CoNiGe₄ (#166) was studied in PET-OMat-S (machine-learned potential), where its formation energy equals -0.2 eV atom⁻¹.
Within HSE06@PBE, ordered WS₀.₅Se₁.₅ (#187) is found to have a theoretical VBM–CBM gap of 1.0 eV.
zinc blende Si₀.₅Ge₀.₅ was studied in PET-OMat-S (machine-learned potential), where its relative total energy (I-4m2 phase taken as zero) equals 5.81 meV per atom.
ordered Cd₀.₅Zn₀.₅S₀.₅Se₀.₅ (#160) was studied in DFT (PBEsol), where its theoretical direct band gap equals 0.566 eV. As measured, Cd0.5Zn0.5S0.5Se0.5 (wurtzite, P63mc) has a band gap of 2.43 eV (film, 300 K, optical transmission).
ordered In₀.₇₅Al₀.₂₅P₀.₇₅As₀.₂₅ (#156) (+1.5% uniaxial strain along [0001]) was studied in DFT (LDA) (remark: doubtful: the gap is so narrow that the bands may be inverted), where its harmonic average of the effective mass of holes over crystal directions equals 0.090 m_0.
YAl₃O₆ (#146) (-2.4% uniaxial strain along [0001]) was studied in MACE-MPA-0 (machine-learned potential), where its volume per atom equals 10 Å^3/atom.
Within MACE-MPA-0+D3(BJ) (machine-learned potential), GdGa₃O₆ (#8) is found to have a bulk modulus B_0 of 128 GPa.
Within DFT (r2SCAN), a 2D form of GaTe (remark: doubtful: it includes the strain energy of another functional's geometry) is found to have a formation energy of -0.4 eV atom⁻¹.